Calculations on Co3NiN [Pm-3m] with r²SCAN yield a bare Drude plasma energy of 3.49 eV, a lowest plasmon frequency of 12.86 eV, a LSPR quality factor −ε′/ε″ (λ = 633 nm) of 0.00, a solar energy absorption of an opaque layer of 45 %, a daylight transmission at 10 nm thickness of 25 % and an average interband dielectric loss factor ε″ over the 800–2500 nm band of 33.

With r²SCAN, we obtain for Ba2AgZn4Ge3 [P-4m2] a reflectivity (450 nm) of 53 %, a reflectivity (550 nm) of 55 %, a reflectivity (633 nm) of 53 % and a reflectivity (650 nm) of 52 %.

Calculations on RhMgSc2 [P4/mmm] with r²SCAN yield an Im ε_inter at ħω = 0.5 eV of 84, an Im ε_inter at ħω = 0.75 eV of 41, an Im ε_inter at ħω = 1 eV of 23, an Im ε_inter at ħω = 1.25 eV of 18, an Im ε_inter at ħω = 1.5 eV of 14 and an Im ε_inter at ħω = 2 eV of 14.

With r²SCAN, we obtain for SnCu2BaS4 [C2] an elastic constant C46 of -4.8 GPa.

With r²SCAN, we obtain for IrCo4Ta [F-43m] a volume per atom of 12.3 A^3/atom.

Calculations on InAg2F5 [Cmcm] with r2SCAN with spin–orbit coupling yield a spin splitting of the valence band of 0.00 meV, a valence-band spin-splitting strength α_v of 0.00 eV Å, a conduction band spin-splitting energy of 0.00 meV and a linear spin-splitting coefficient of the conduction band of 0.00 eV Å.

Calculations on VTlCl4 [I41/amd] with r2SCAN+U+rVV10 yield a net spin moment of 0.00 μB per atom.

With r2SCAN+U, we obtain for beta2-UNa2F6 a nearest-neighbour U–F distance of 2.23 angstrom and a nearest-neighbour Na–F distance of 2.27 angstrom.

Calculations on Sc2IrGe [P21/m] with r²SCAN yield an average interband dielectric loss factor ε″ over the 800–2500 nm band of 24.

With r²SCAN, we obtain for Sr3Ga4 [Cmcm] a density of electronic states at ε_F of 0.55 per eV per atom.

Calculations on W3TiB4 [Pmm2] with r²SCAN yield a bare Drude plasma energy of 5.40 eV, a lowest principal unscreened plasma frequency of 4.80 eV, a solar energy absorption of an opaque layer of 39 %, a daylight transmission at 10 nm thickness of 23 %, a width of the photon-energy range with hyperbolic dispersion of 0.00 eV and an average interband dielectric loss factor ε″ over the 800–2500 nm band of 40.

Calculations on Be2Na2Si3O9 [Pnma] with r²SCAN yield an incompressibility of 74 GPa.

Calculations on NaCuSO4F [C2/c] with HSE yield a largest sphere-integrated Cu moment magnitude of 0.80 Bohr magnetons.

With r2SCAN+rVV10, we obtain for BiRaRb [P63/mmc] an avg. Bader charge (Rb) of 0.67 e, an avg. Bader charge (Ra) of 1.23 e and an avg. Bader charge (Bi) of -1.90 e.

With r²SCAN, we obtain for MgPbSi2O6 [C2/c] an effective mass of electrons of 0.88 m_0.

Calculations on Ac2SiCl2 [P-3m1] with r2SCAN+rVV10 yield an unsigned quadrupole coupling constant (QCC) of Cl of 0.140 MHz and a Cl NQR frequency ν_NQR (highest line) of 0.070 MHz.

Calculations on PuU2Na2Se6 [C2/m] with r2SCAN+rVV10 yield an energy separation between the spin-up and spin-down valence band maxima of 1.83 eV and an absolute difference between majority- and minority-spin CBM energies of 1.16 eV.

With r²SCAN, we obtain for Gd(OH)3 [P63/m] an elastic constant C11 of 112 GPa, an elastic constant C12 of 46.5 GPa, an elastic constant C13 of 59.3 GPa, an elastic constant C33 of 173 GPa and an elastic constant C44 of 25.3 GPa.

With r2SCAN+rVV10, we obtain for BF3 [P21/c] a volume per atom of 12.5 A^3/atom. Measurements on BF3 (P-1) find a volume of 14.54 Å³/atom (diffraction).

With r2SCAN+rVV10, we obtain for Fe4Te3Se [P1] a shear modulus μ of 17.5 GPa, an E of 41.9 GPa, a Poisson's ratio ν of 0.20, a density of 5.94 g/cm³, a modulus of hydrostatic compression of 21.2 GPa and a universal anisotropy index A^U of 1.0.

With r²SCAN, we obtain for Pd2CuZn8 [P-1] an Im ε_inter at ħω = 3 eV of 11 and an Im ε_inter at ħω = 5 eV of 5.9.

With r2SCAN+U, we obtain for BaNiFeF7 [Cc] a distance to the convex hull of 12 meV per atom and a density of 4.87 g/cm³.

Calculations on UPH [P-6m2] with r²SCAN yield a solar energy absorption of an opaque layer of 60 %, a daylight transmission at 10 nm thickness of 32 %, a width of the photon-energy range with hyperbolic dispersion of 0.00 eV and an average interband dielectric loss factor ε″ over the 800–2500 nm band of 9.3.

Calculations on RbTlI2 [P4/mmm] with r2SCAN shifted to the HSE06 gap with spin–orbit coupling yield a long-wavelength index of refraction of 2.24, a high-frequency dielectric constant ε_∞ of 5.00, a n(589 nm) of 2.43, an optical birefringence (λ → ∞) of 0.009, a birefringence Δn at 589 nm of 0.037 and a threshold energy for direct absorption of 1 per micrometer of 2.55 eV.